Calculated properties

Calculations on Pd2AuIn4 in C2/m with BLYP yield a volume per atom of 24.6 Å3/atom.
Calculations on NiCuGa in Amm2 with rVV10 yield a volume per atom of 14.8 Å3/atom.
With r2SCAN, we obtain for B4PAsSb2 in Pmm2 (external pressure of 3 GPa) a volume per atom of 14.9 Å3/atom.
With PET-MAD-S 1.6 (machine-learned potential), we obtain for AgZn2InO4 in I-42m (ε_[110] = -3%, uniaxial) a volume per atom of 13.6 Å3/atom.
Calculations on Ba3Sc2ZrSO8 in C2/m with r2SCAN yield a volume per atom of 15.7 Å3/atom.
With vdW-DF3-opt2, we obtain for V3W2 in R-3m a volume per atom of 14.1 Å3/atom.
With MS1, we obtain for PdRuGe in P63/mmc a volume per atom of 14.1 Å3/atom.
Calculations on AgAl in Cmme with PET-OMAD-S (machine-learned potential) yield a volume per atom of 16.1 Å3/atom. As measured, AgAl (R-3m) has a volume of 17.18 Å³/atom (diffraction).
With MS-PBEl, we obtain for HfPdAgGa in F-43m a volume per atom of 16.6 Å3/atom.
With PBEsol, we obtain for Mo2Al3 in P4/m a volume per atom of 15.0 Å3/atom.
With HSEsol, we obtain for In6BiSbTe4 in C2/m a volume per atom of 28.5 Å3/atom.
Calculations on hexagonal Sb2Te (ε_[1-100] = -1.6%, uniaxial) with LDA yield a volume per atom of 30.1 Å3/atom.
Calculations on TaNb2Hg6In3 in Cmmm with HSE06 yield a volume per atom of 22.7 Å3/atom.
With HISS, we obtain for LaRh2Zn3 in P6/mmm (ε_[1-100] = +1%, uniaxial) a volume per atom of 17.7 Å3/atom.
With r2SCAN, we obtain for PbSn3Se4 in Cmmm a volume per atom of 27.8 Å3/atom.
Calculations on YGaH6 in R-3m with PBEsol yield a volume per atom of 8.2 Å3/atom.
Calculations on Au3Pd in Fmmm with HSE06 yield a volume per atom of 16.8 Å3/atom.
With MS-PBEl, we obtain for NbV2 in I41/amd a volume per atom of 15.1 Å3/atom.
With PBEsol, we obtain for BaSrWAlO6 in F-43m a volume per atom of 11.9 Å3/atom.
Calculations on WRuSiGe3 in Amm2 with PET-OMat-S (machine-learned potential) yield a volume per atom of 15.1 Å3/atom.
Calculations on LaNb2Al4 in I4/mmm with PBEsol yield a volume per atom of 18.9 Å3/atom.
With CHGNet 0.3.0 (machine-learned potential), we obtain for ordered Ba0.5Sr0.5CaOTe in P3m1 (+3.6% (0001) biaxial strain) a volume per atom of 30.6 Å3/atom.
Calculations on AgAlS2 in Pna21 (external pressure of 6 GPa) with PET-MAD-S 1.6 (machine-learned potential) yield a volume per atom of 19.7 Å3/atom. Measurements on AgAlS2 (P3m1) at ambient pressure find a volume of 18.14 Å³/atom (diffraction).
Calculations on BaCoNiP2 in I-4m2 with HSE06 yield a volume per atom of 18.1 Å3/atom.
Calculations on Ru2AgGa4 in I4/mmm with PET-OMat-S (machine-learned potential) yield a volume per atom of 16.3 Å3/atom.
With PET-OMAD-S (machine-learned potential), we obtain for Ti6AlInN2 in Fm-3m a volume per atom of 14.0 Å3/atom.
Calculations on Y2C3N6 in C2/m (+1.2% biaxial strain in the (001) plane) with PBEsol yield a volume per atom of 12.7 Å3/atom.
With r2SCAN, we obtain for GdAlO3 in R-3c a volume per atom of 10.3 Å3/atom. In the lab, GdAlO3 (Pnma) shows a volume of 10.38 Å³/atom (295 K, diffraction).
With HSE06, we obtain for ordered PbS0.4Se0.6 in I4/mmm a volume per atom of 28.3 Å3/atom.
Calculations on LaHf2Hg3In6 in C2/m with AM05 yield a volume per atom of 22.1 Å3/atom.
Calculations on MnCo4Ga3 in R-3m with r2SCAN+rVV10 yield a volume per atom of 11.5 Å3/atom.
Calculations on VF2Cl2 in P2/c (external pressure of 3 GPa) with r2SCAN+D3(BJ) yield a volume per atom of 16.5 Å3/atom.